Computed values

Within DFT (PBE), cubic PbZrO3 (remark: doubtful) is found to have a hole mass (harmonic mean over directions) of 1.641 m_e. Ti4CrN5 in R-3m was studied in DFT (PBE), where its net magnetic moment equals 0.21 μB/atom. Within PW91, SnSi5Ge6 in Pm (ε_[100] = +1.6%, uniaxial) is found to have a calculated band gap of 0.17 eV. Ba2SrSeO6 in Fm-3m was studied in r2SCAN meta-GGA, where its mean electron effective mass equals 0.52 m_e. Within DFT (PBEsol), Sr2ScNbO6 in P4/mmm (remark: doubtful) is found to have a hole mass (harmonic mean over directions) of 1.520 m_e. Cr2TlO5 in Pmn21 was studied in r2SCAN meta-GGA, where its net magnetic moment equals 0.00 μB/atom. Within PET-MAD-S 1.6 (machine-learned potential), PbSO3 in P21/m (ε_biax = +1.5% in the (010) plane) is found to have a volume of 15.0 Å³/atom. In the lab, unstrained PbSO3 (P21/m) shows a volume of 14.77 Å³/atom (diffraction). Pb2SnSeTe2 in Cm (-2.25% biaxial strain in the (100) plane, other dimensions held) was studied in DFT (PBEsol), where its energy relative to the unstrained cell equals 10.62 meV/atom and its mean in-plane stress, positive in tension equals -2.517 GPa. Within r²SCAN+D3(BJ), AlBAs2 in P-6m2 is found to have a density of states within about 0.4 eV of the Fermi level of 0.329 states/eV per atom. Within PET-MAD-S 1.6 (machine-learned potential), LaIrIn5 in P4/mmm is found to have a volume of 24.0 Å³/atom. Within DFT (PBEsol), HfZn2Ge in P4/mmm is found to have an elastic constant C13 of 79.28 GPa, an elastic constant C33 of 157.9 GPa, an elastic constant C44 of 63.40 GPa, a Poisson's ratio (Hill average) of 0.280, a longitudinal speed of sound in a polycrystal of 4.420 km/s and a transverse speed of sound in a polycrystal of 2.443 km/s. Within revTPSS, Hf3TaTi2N6 in C2/m (-3% biaxial strain in the (001) plane) is found to have a density of states within about 0.4 eV of the Fermi level of 0.380 states/eV per atom. InAlO3 in R3c (ε_biax = -1% in the (0001) plane) was studied in DFT (PBEsol), where its calculated band gap equals 2.48 eV. A 2D form of ordered WSe1.5S0.5 (+3% uniaxial strain along the shortest lattice vector) was studied in Stillinger-Weber (force field), where its energy relative to the unstrained cell equals 10.14 meV/atom and its uniaxial stress, positive in tension equals 3.493 N/m. Ca3PbF8 in Cmmm (ε_biax = -3% in the (001) plane) was studied in DFT (PBE), where its energy relative to the unstrained cell equals 10.94 meV/atom and its mean in-plane stress, positive in tension equals -3.802 GPa. Within PBE+D3(BJ), ordered In0.5Ga1.5O3 in R3 (ε_[0001] = -2.25%, uniaxial) is found to have a calculated smallest direct gap of 2.362 eV. Measurements on In0.5Ga1.5O3 (alloy, monoclinic beta-Ga2O3 type (dominant), C2/m) find a band gap of 4.55 eV (film). Hf5WCN5 in P3m1 (at 8 GPa) was studied in r2SCAN meta-GGA, where its density of states within about 0.4 eV of the Fermi level equals 0.310 states/eV per atom. Sr2ZrRuO6 in I4/m (ε_[001] = +1.6%, uniaxial) was studied in DFT (PBEsol), where its net magnetic moment equals 0.20 μB/atom. YPbPS in P4/mmm was studied in RPBE, where its volume equals 25.5 Å³/atom. Within EAM (force field), ZrTa in Cmmm is found to have a volume of 20.3 Å³/atom. Within DFT (PBE), SnGeO4 in Cmmm (+1.6% uniaxial strain along [100]) is found to have a lattice constant a of 6.631 Å, a lattice constant b of 6.660 Å, a lattice constant c of 3.065 Å, a density of 6.265 g/cm³, a mean distance to the nearest neighbour of 1.966 Å and a shortest distance from Sn to its first shell of neighbours of 2.058 Å. GaSb was studied in PBE+D3(BJ), where its shear modulus (Hill average) equals 30.30 GPa, its Young's modulus (Hill average) equals 75.81 GPa, its elastic constant C11 equals 78.90 GPa, its elastic constant C12 equals 36.70 GPa, its elastic constant C44 equals 38.61 GPa and its Poisson's ratio (Hill average) equals 0.251. Experimentally, GaSb (F-43m) has a shear modulus of 34.2 GPa (isotropic average of measured elastic constants), a Young's modulus of 88 GPa (zincblende, isotropic polycrystal average), a C11 of 88.3 GPa (300 K), a C12 of 40.3 GPa (at 298 K, from ultrasonic wave velocities), a C44 of 43 GPa and a Poisson's ratio of 0.248 (isotropic average of measured elastic constants). Within DFT (PBE), Li2CaMgP2O8 in P-3 is found to have a density of 2.976 g/cm³, a mean distance to the nearest neighbour of 1.716 Å, a lattice constant a of 5.013 Å, a lattice constant c of 6.876 Å and a mean distance from the Ca site to its 12 nearest neighbours of 2.779 Å. Ti4CN3 in Cmmm (+3.6% uniaxial deformation along [001], cell otherwise fixed) was studied in GFN1-xTB (tight binding), where its energy relative to the unstrained cell equals 14.87 meV/atom and its uniaxial stress, positive in tension equals 12.49 GPa.